Calculated properties

orthorhombic Pd2SnBi(011) (Pmmn) by r²SCAN+rVV10 -> surface energy σ 1.08 J/m^2
Ba3V4O13 (C2/c) by r2SCAN -> static dielectric constant 9.7; vs experiment: static permittivity = 9.6 (polycrystal, microwave dielectric measurement)
NaInSnSe4 (I-4) by r2SCAN -> high-frequency dielectric constant ε∞ (r2SCAN) 5.35
monoclinic Cu8Ge3 (C2/m) by r2SCAN -> total magnetic moment per atom 0.00 Bohr magnetons per atom
PbVO3 (P4mm) by r²SCAN+U -> theoretical density 7.42 g/cm3, formation energy ΔEcp relative to the most competing phases 15 meV per atom
tetragonal FeCrTeO6 (P42nm), neutral tellurium-site vacancy by r²SCAN+U -> change in total supercell magnetisation on introducing a vacancy 6 μB
B1 CdS by r2SCAN -> computed energy gap 0.75 eV; vs experiment: CdS (phase not stated): band gap = 2.4 eV (direct, bulk)
orthorhombic HfRhGe (Pnma) by r2SCAN -> average volume per atom 16.3 A^3/atom